Simulation summary

crystal	space group	functional	V/N [Å³/atom]	measured
La₂NiZn	No. 225	BLYP	26.2	-
SrMgOTe	No. 186	DFT (r2SCAN)	24.8	-
Cd3ZnO4	P-43m	r2SCAN+D3(BJ)-ATM	14.9	-
GdCo₃B₂	No. 191	MACE-MPA-0 (machine-learned potential)	10.9	volume = 11.15 Å³/atom (diffraction)